Computed values

tetragonal AlTa4W5 (space group P4/mmm, no. 123) was studied in WC (remark: doubtful: it includes the strain energy of another functional's geometry), where its enthalpy of formation equals 0.0 eV per atom. orthorhombic Ta2NbSnSe8 (space group Pmm2, no. 25) was studied in r2SCAN+rVV10, where its enthalpy of formation equals -0.7 eV per atom. monoclinic Pd3IrGe4 (space group C2/m, no. 12) was studied in r²SCAN, where its N(E) within ~0.2 eV of EF equals 0.297 states/eV per atom. monoclinic W4PtS10 (space group C2/m, no. 12) was studied in r2SCAN+rVV10, where its mass density equals 7.335 g/cm3, its avg. NN distance rNN equals 2.392 angstrom, its length of lattice vector a equals 29.01 angstrom, its lattice parameter b equals 3.295 angstrom, its unit-cell parameter c equals 5.926 angstrom and its conventional unit cell angle β equals 90.34 deg. Experimentally, ZrSeS (alloy, P-3m1) has a band gap of 1.32 eV (optical absorption). tetragonal ZrSeS (space group P-4m2, no. 115) was studied in MS-B86bl, where its computed band gap Eg equals 0.3 eV. Within r²SCAN, SnZrO3 (space group Amm2) (+0.5% biaxial strain in the (010) plane) is found to have an average volume per atom of 15 Å³ per atom. tetragonal Sc2CoAl (space group P4/mmm, no. 123) was studied in MACE-MPA-0 (machine-learned potential), where its enthalpy of formation equals -0.4 eV per atom. orthorhombic Ag3NpO4 (space group Fmmm, no. 69) was studied in GGA-PBEsol, where its average volume per atom equals 14 Å³ per atom. hexagonal Ba6InBiSb (space group P-6, no. 174) was studied in GGA-PBEsol, where its N(E) within ~0.2 eV of EF equals 0.961 states/eV per atom. Within GFN1-xTB (tight binding), rhombohedral PdRu6 (space group R-3m, no. 166) is found to have an average volume per atom of 14 Å³ per atom. Within r²SCAN, orthorhombic InGa3PNBi2 (space group Pmm2, no. 25) is found to have an enthalpy of formation of -0.1 eV per atom. Pb2Sn2Se3Te (space group Amm2) was studied in MS-PBEl (remark: doubtful: it includes the strain energy of another functional's geometry), where its enthalpy of formation equals -0.4 eV per atom. Within v2-sregTM, V2TiWS8 (space group Pmm2) is found to have a computed band gap Eg of 0.0 eV. Within HSE06, In2AlAs2Sb (space group P-3m1) (-1.5% biaxial strain in the (0001) plane) is found to have a N(E) within ~0.2 eV of EF of 0.360 states/eV per atom. Within HSE06, orthorhombic BaEuAg2Cu2Ge4 (space group C222, no. 21) (remark: doubtful: it includes the strain energy of another functional's geometry) is found to have an enthalpy of formation of -0.3 eV per atom. Within r²SCAN, MgCd2Zn3Te6 (space group Cm) is found to have an average volume per atom of 32 Å³ per atom. C14H20CuF12N2O2 (space group P2/c) was studied in LDA, where its magnetic moment per atom equals 0.0 μB/atom. Within GGA-PBEsol, monoclinic SnSi7C2 (space group Cm, no. 8) (+1.6% biaxial strain in the (001) plane) is found to have an average volume per atom of 17 Å³ per atom. Nb6AgAu3 (space group Amm2) was studied in r2SCAN+SOC, where its N(E) within ~0.2 eV of EF equals 0.658 states/eV per atom. tetragonal carbon diselenide (CSe2) (space group P4_2/mnm, no. 136) was studied in rVV10 (remark: doubtful), where its CBM effective mass equals 0.82 m_0. orthorhombic ScB4N5 (space group Imm2, no. 44) was studied in mTASK (remark: doubtful), where its direction-averaged hole mass mh (harmonic mean) equals 1.004 m_0. tetragonal Ta7Ni (space group I4/mmm, no. 139) was studied in LDA, where its N(E) within ~0.2 eV of EF equals 0.707 states/eV per atom. Within GGA-PBEsol, orthorhombic Sc2TaCo (space group Imm2, no. 44) (+2% biaxial strain in the (010) plane, other dimensions held) is found to have a N(E) within ~0.2 eV of EF of 0.948 states/eV per atom, an average band velocity magnitude at EF of 2.511 10⁵ m/s, an E(ε) − E(0) of 10.80 meV atom⁻¹ and a half-trace of the in-plane stress tensor (compression negative) of 4.676 GPa. monoclinic RhCu4Al5 (space group C2/m, no. 12) (+1.5% biaxial strain in the (010) plane) was studied in PET-OMAD-S (machine-learned potential), where its average volume per atom equals 14 Å³ per atom.